With LAK on r2SCAN geometries, we obtain for a Zn atom (bonded to 4 O; 2.51 Å from the defect) at interstitial H (charge +1; as a hydroxyl; nearest metals Zn at 2.5 Å, Zn at 2.5 Å, Zn at 2.5 Å, Zn at 2.9 Å and Ga at 2.9 Å) in a-GaZnO (Ga:Zn = 1:2) (remark: such values missed their lab check; a learned potential made the glass) a ⁶⁷Zn quadrupole coupling constant (C_Q) of 30.2 MHz.
With RPBE//rev-vdW-DF2, we obtain for the reaction CH2CHCH(CH2)O* + O* → CH2CH(O)CHCH* + OH* on the Ir(111) surface an activation energy E_a (reference: reactants adsorbed separately) of 1.44 eV.
Calculations on the Σ3 (55-1)//(117) asymmetric [1-10] tilt grain boundary in cubic diamond Si with DFT-PBEsol (remark: not checked against measurements; may not be converged; may depend on the cell's size) yield a work of separation per unit area of 2.46 J/m^2.
Calculations on H2O adsorbed on a full inhibitor layer of bis(dimethylamino)dimethylsilane (bound by SiMe2(NMe2)2 + H* → SiC4H12N* + C2H7N; 0.7 per nm²) on methyl-functionalized amorphous SiO2 (model of SiOCH) with 2.8 Si-CH3/nm² and 1.4 OH/nm² (1.45 nm² cell) with optB88-vdW//r2SCAN+rVV10 (remark: r2SCAN+rVV10 missed its lab check on layers' densities and losses; one patch of a glass that a learned potential made; the slab may have a lower form) yield an adsorption energy for molecular (undissociated) adsorption, negative if favorable of -0.33 eV.
With transition-state theory on optB88-vdW//r2SCAN+rVV10, we obtain for the reaction [C2H4S2]H* + MoO2Cl2 → [C2H4S2]MoO2Cl* + HCl at a full inhibitor layer of 1,2-ethanedithiol (bound by ethanedithiol + NH2* → C2H5S2* + NH3; 3.4 per nm²) on NH2/NH-terminated amorphous Si3N4 (4.3 NH2/nm², 4.3 NH/nm²) (1.16 nm² cell, gas at 10 Pa) (remark: not checked against measurements; its edge-sharing tetrahedra may be unusually reactive; one patch of a glass that a learned potential made; the reference layer relaxed to a lower form; the slab has a lower form; with estimated vibrations) an Arrhenius activation energy at 400 °C, relative to the adsorbed state of 0.87 eV, a log k (base 10, k in s⁻¹) for the surface reaction from the adsorbed state at 400 °C of 6.7, a decadic logarithm of the reverse reaction rate constant, k in s⁻¹, at 400 °C of 8.3 and a log10 of the reaction probability at 400 °C of -6.3.
With r2SCAN+rVV10, we obtain for the short-circuited Ru(0001)/Pca2_1-Hf0.5Zr0.5O2(111)/Ru(0001) heterostructure (6 cation planes thick, ordered alloy, hcp Ru strained to fit the film, abrupt single-domain model, polarization counted from cubic fluorite, with 1/2 F added for each outermost cation at its top interface, polarized toward the top interface) (remark: not checked against measurements) an out-of-plane polarization ratio P_mid-film/P_bulk of 116 %.
With DFT-r2SCAN, we obtain for the Ru-P pair (Ru on Cu's site and P on Cu's site) in Cu [Fm-3m] (108-site supercell) (remark: not checked against measurements; only an order of magnitude, with no vibrational entropy) a log10 of the equilibrium association constant K = [XY]/([X][Y]) in dilute solution at 100 °C (pair and free-solute concentrations per host atom) of 6.1 and a log10 of the equilibrium association constant K = [XY]/([X][Y]) in dilute solution at 400 °C (pair and free-solute concentrations per host atom) of 3.9.
Calculations on initially clean m-HfO2(001) with 11.4 HF/nm² adsorbed (rearranged structure) (1.05 nm² cell) with r2SCAN+rVV10 (remark: a rebuilt layer, which a real surface needn't reach) yield an avg. Bader partial charge prior to modification, surface O binding 1 added H of -1.25 e, a Q_Bader (mean, after modification) of surface O bonded to 1 added H of -1.25 e, a mean O–Hf back-bond length before modification, for back bonds that stay intact, surface O bonded to 1 of the added H of 1.955 angstrom and an average length of the unbroken O–Hf back bonds after surface modification, for surface O atoms with 1 added H attached of 2.070 angstrom.
With DFT-r2SCAN, we obtain for an O atom (bonded to 3 Ga; 2.38 Å from the defect) at interstitial H (charge -1; as H on metal; nearest metals Ga at 1.7 Å, Zn at 1.8 Å, Zn at 2.7 Å, Ga at 3.0 Å and Ga at 3.1 Å) in amorphous mixed oxide of indium, gallium and zinc in the atomic proportions 2:2:1 (remark: not checked against measurements; a learned potential made the glass; usually not the lowest form at this charge; without the cell's charged background, about 0.2 eV higher per unit of positive charge; with the core hole its sign may differ) an O 1s binding energy shift in the initial-state approximation, relative to the O mean in the pristine film of -0.24 eV and an initial-state oxygen 1s core-electron binding energy minus that of the same atom without the defect of -0.47 eV.
Calculations on an AlF adsorbate on γ-phase TiAl(110) with Al termination with detailed balance with unit sticking on RPBE//rev-vdW-DF2 (remark: the same calculation in rev-vdW-DF2 missed its lab check on binding energies) yield a log10 of the desorption rate constant in s⁻¹ at 200 °C of -3.8, a log10 of the desorption rate constant in s⁻¹ at 300 °C of -0.5 and a log10 of the desorption rate constant in s⁻¹ at 400 °C of 1.8.
With r2SCAN on r2SCAN+rVV10 geometries, we obtain for reacted RuCpEt(CO)2 (split into C7H5O2Ru (on Ru) and C2H5 (on Ru)) on (2×2)-O/Ru(0001) (0.25 ML, hcp hollow) (coverage 0.99 per nm²) (remark: other products may be lower) a Φ_(surface+adsorbate) of 4.07 eV.
With DFT-r2SCAN, we obtain for a Zn atom (neighbours O at 1.90, 1.96, 1.98 and 2.05 Å; nearest metal Zn at 2.84 Å; 4.66 Å from the defect) at interstitial H (charge 0; as H on metal; nearest metals Zn at 1.6 Å, In at 2.2 Å, Ga at 2.5 Å, Ga at 3.1 Å and Ga at 3.2 Å) in amorphous mixed oxide of indium, gallium and zinc in the atomic proportions 1:3:2 (remark: a learned potential made the glass; the structure isn't a minimum in HSE06; the isotropic part lacks core polarization; this form is never the stable one in HSE06) an a_iso(⁶⁷Zn) of -16.1 MHz, a principal ⁶⁷Zn hyperfine coupling constant of smallest magnitude of -9.1 MHz, a ⁶⁷Zn hyperfine coupling A_yy (intermediate-magnitude principal value) of -14.8 MHz and a zinc-67 principal hyperfine parameter A of largest magnitude of -24.5 MHz.
Calculations on substitutional Al on the Ga site plus added F near the a-SiO2/a-InGaZnO4 heterointerface (interface model 2) (2.3 Å into the amorphous InGaZnO4 from interface 1) with DFT-r2SCAN (remark: one site in one model; the passivant doesn't stay bonded at the defect; not checked against measurements) yield a reaction energy of passivation with F2 as the atomic reservoir, E_F at midgap of amorphous InGaZnO4 (negative if exothermic) of -2.39 eV and a ΔE_pass for HF → passivated defect + 1/2 H2, E_F at midgap of a-InGaZnO4 (negative = exothermic) of 0.43 eV.
Calculations on gaseous Au(CO) (name: carbonylgold) with ωB97M-V//ωB97X-D3(BJ) yield an Au 6s weight in the hole orbital created by vertical ionization of 64 %, a C 2s weight in the hole orbital created by vertical ionization of 12 %, a C 2p weight in the hole orbital created by vertical ionization of 8 %, an O 2p weight in the hole orbital created by vertical ionization of 5 %, a portion of the vertically ionised orbital falling outside the shells occupied in the free atoms of 10 % and an RMS radius of the vertically ionized orbital of 1.9 angstrom.
Calculations on BaPb [Cmcm] (axes c < a < b) with DFT-PBEsol yield an a of 5.292 angstrom, a cell length b of 12.634 angstrom and a c-axis lattice parameter of 4.784 angstrom. Experimentally, it has a = 5.29, b = 12.6, c = 4.78 Å (on the paper's own axes).
With DFT-PBEsol, we obtain for randomly located silicon vacancy defects (V_Si) in calcium disilicide [R-3m] (6.1 per 100 lattice sites, or 9% of the Si sites) a minimum Ca–Ca nearest-neighbor distance of 3.59 angstrom, a minimum Ca–Si nearest-neighbor distance of 2.85 angstrom and a minimum Si–Si nearest-neighbor distance of 2.31 angstrom.
With PBEsol on HSE06 geometries, we obtain for the Zn vacancy next to a Cu substitutional on Zn in zinc(II) oxide (charge 0, spin 3/2, about C1 symmetry, nucleus: Zn with 4 O at 1.94 to 2.01 Å, 3.18 Å from the atom with the most spin) (remark: another electronic state than HSE06's; sensitive to the k-mesh; the isotropic part lacks core polarization) an a_iso(⁶⁷Zn) of -5.21 MHz and a ⁶⁷Zn dipolar hyperfine coupling T (A∥ = a_iso + 2T) of 0.96 MHz.
Calculations on a free-standing 2.33 nm thick (100) film of TiN [Fm-3m] (11 atomic layers, 300 K, current along [011]) with RPBE on rescaled r2SCAN geometries (remark: not checked against measurements) yield a ballistic electrical conductance per unit width with a rigid -0.2 eV shift of the Fermi level of 33.3 G₀/nm, a ballistic electrical conductance per unit width with a rigid -0.1 eV shift of the Fermi level of 34.9 G₀/nm, a ballistic electrical conductance per unit width with a rigid +0.1 eV shift of the Fermi level of 36.6 G₀/nm and a ballistic electrical conductance per unit width with a rigid +0.2 eV shift of the Fermi level of 38.2 G₀/nm.
With ωB97M-V//ωB97X-D3(BJ), we obtain for the electron-induced loss of a singly charged fluorine cation from gas-phase GaF(OH) leaving neutral Ga(OH) and 2 free electrons (remark: not checked against measurements) a 0 K thermochemical threshold energy of 20.55 eV.
Calculations on the reaction SiH2(NEt2)2 → C8H21N2Si* + H* (by C-H scission; SiH2(NEt2)2 = bis(diethylamino)silane) on clean (110) facet of Mo (1.12 nm² cell, gas at 10 Pa) with transition-state theory on rev-vdW-DF2//r2SCAN+rVV10 (remark: this method missed its lab check on sticking probabilities; crowded by its periodic images; with estimated vibrations) yield a log10 of the site-normalized net reaction rate in s⁻¹ at 150 °C, with competing channels neglected of 4.3, a log10 of the site-normalized net reaction rate in s⁻¹ at 250 °C, with competing channels neglected of 4.2, a log10 of the site-normalized net reaction rate in s⁻¹ at 350 °C, with competing channels neglected of 4.2 and a log10 of the site-normalized net reaction rate in s⁻¹ at 450 °C, with competing channels neglected of 4.2.
With r2SCAN with spin–orbit coupling + Boltzmann transport with a constant relaxation time, we obtain for CaAuIn2 [Cmcm] (r2SCAN structure, axes a < c < b) (remark: the same calculation in r2SCAN missed its lab check on Hall coefficients for a constant mean free path) an ordinary R_H at 295 K (H ∥ a, low-field limit, negative if electron-like) of 0.020 ×10⁻¹⁰ m³/C, an ordinary low-field Hall coefficient R_H for B ∥ b at 295 K (negative for electrons) of 5.21 ×10⁻¹⁰ m³/C, a weak-field ordinary Hall constant at 295 K for a c-axis field (positive if hole-like) of 4.55 ×10⁻¹⁰ m³/C and an ordinary R_H at 295 K (low-field limit, directional average, negative if electron-like) of 3.26 ×10⁻¹⁰ m³/C.
With RPBE on rescaled r2SCAN geometries, we obtain for a free-standing (111) slab, 1.1 nm thick, of metallic rhodium [Fm-3m] (5 atomic layers, 300 K, current along [10-1]) (remark: not checked against measurements; functionals differ widely on its moments) a ballistic-limit G/W of 26.1 G₀/nm, a ballistic electrical conductance divided by cross-section area of 1.82 ×10¹⁵ S/m², a bulk-normalized ballistic conductance per area of 0.806 and a (σ/τ)/(σ/τ)_bulk at equal constant τ of 0.653.
With RPBE//rev-vdW-DF2, we obtain for Co(CO)2(NO)(ads) on CoSi2(111) with Si termination and a precoverage of 16.1 Si/nm² (1.12 nm² cell) (remark: the same calculation in rev-vdW-DF2 missed its lab check on clean surfaces) a ΔE_f (vs. Co(s), CH4(g), H2O(g), NH3(g), H2(g)) of 6.83 eV.
With rev-vdW-DF2, we obtain for MoF5 on Si-terminated tetragonal MoSi2(112) with 16.9 preadsorbed Si atoms/nm² (1.24 nm² cell) (remark: the surface itself rearranges; the layer rearranges into a lower form than its reference; an adsorbed state may be short-lived; a ligand has nearly left the adsorbed molecule; the layer has a lower arrangement that the search missed) a Bader charge on the adsorbate (net) of -1.14 e, a work function change upon adsorption, ΔΦ of 0.92 eV and a highest-frequency harmonic mode of the adsorbate of 630 1/cm.
Calculations on scandium-doped wurtzite GaN (16.7% of cation sites) ((0001) film at -3% biaxial strain, one quasi-random Ga40Sc8N48 cell) with DFT-r2SCAN (remark: not checked against measurements) yield a longitudinal wave velocity along the c axis at constant electric displacement of 8.10 km/s.
Calculations on an In atom (with a share of the trapped electrons; neighbours O at 2.15, 2.19, 2.32, 2.44 and 2.61 Å; nearest metal In at 2.83 Å; 2.63 Å from the defect) at interstitial H (charge -1; as a hydroxyl; nearest metals Ga at 2.3 Å, In at 2.4 Å, In at 2.6 Å, Zn at 2.7 Å and In at 2.9 Å) in amorphous In-Ga-Zn oxide (In:Ga:Zn = 2:1:2) with DFT-r2SCAN (remark: not checked against measurements; a learned potential made the glass; metals trap two of the electrons, and in HSE06 such forms are almost never as stable as charge +1; without the cell's charged background, about 0.2 eV higher per unit of positive charge; with the core hole its sign may differ) yield an In 1s binding energy shift in the initial-state approximation, relative to the In mean in the pristine film of 0.39 eV and an initial-state indium 1s core-electron binding energy minus that of the same atom without the defect of -0.10 eV.
Calculations on the aqueous cleavage of the Si-O bond of Si(CH3)(OH)2-OSiH3 (a cluster model of a low-k organosilicate) by H2F3⁻ (3 further explicit waters, etchant at 1 mol/L, associative path) with ωB97M-V/C-PCM//B3LYP-D4 (remark: this method missed its lab check) yield a Gibbs free energy of association of the separated reactants into the reactant complex at 25 °C of 12.2 kJ mol⁻¹, a ΔG at 25 °C from the separated reactants to the first transition state (Si–F bond formation with hydrogen transfer) of 54.1 kJ mol⁻¹, a Gibbs free energy of the first intermediate (adduct) relative to the separated reactants at 25 °C of 30.4 kJ mol⁻¹, a Gibbs free energy change from the isolated reactants to the second transition state (hydrogen transfer) at 25 °C of 48.6 kJ mol⁻¹, a ΔG(IM2) relative to isolated reactants (adduct, T = 25 °C) of 47.1 kJ mol⁻¹ and a ΔG(separated reactants → TS3, 25 °C) for Si–O cleavage coupled with 2 H transfers of 55.8 kJ mol⁻¹.
With PBEsol on HSE06 geometries, we obtain for a Li substitutional on Ga in gallium(III) nitride (charge 0, spin 1, about Cs symmetry) a net unpaired spin on all gallium atoms combined of 0.01 electrons, a net unpaired spin on all lithium atoms combined of 0.04 electrons and a net unpaired spin on all nitrogen atoms combined of 1.96 electrons.
With HISS, we obtain for a Si dangling bond (backed by three N) with P in place of the Si near the interface of Si3N4 on the polar faces of GaN (1.0 Å into the amorphous Si3N4 from interface 2, the N face, (000-1), of GaN against Si3N4) (remark: one site in one model; a metastable level in HSE06; a nearby site is lower; a lower state of another sort isn't counted; the same calculation in HSE06 missed its lab check) an ε(+2/+1) − E_VBM, GaN of 1.65 eV.
With a collision-limit estimate on ωB97M-V//PBE0-D3(BJ), we obtain for the gas-phase reaction CoCp(CO)(NH3) → CoCp(CO) + NH3 (remark: not checked against measurements; a ground state's spin is unsure) an upper-limit estimate of log10(k_∞ / s⁻¹) at T = 200 °C of 10.7, an upper-limit estimate of log10(k_∞ / s⁻¹) at T = 300 °C of 11.6 and an upper-limit estimate of log10(k_∞ / s⁻¹) at T = 400 °C of 12.3.
Calculations on the fragmentation of adsorbed Ta(CH3)3 into Ta(CH3)2 and CH3 adspecies on Si-terminated TaSi2(10-12) with harmonic transition-state theory on RPBE//rev-vdW-DF2 (remark: the surface itself rearranges) yield a log10 of the rate constant of the forward reaction in s⁻¹ at 200 °C of 10.0, a log10 of the rate constant of the forward reaction in s⁻¹ at 300 °C of 10.7 and a log10 of the rate constant of the forward reaction in s⁻¹ at 400 °C of 11.2.
With DFT-r2SCAN, we obtain for the Σ3 (112)[1-10] symmetric tilt grain boundary in bcc Nb (remark: this method missed its lab check; sensitive to the k-points) a grain boundary energy per unit area of 0.239 J/m^2 and a boundary excess volume V_xs per unit area of 0.03 angstrom.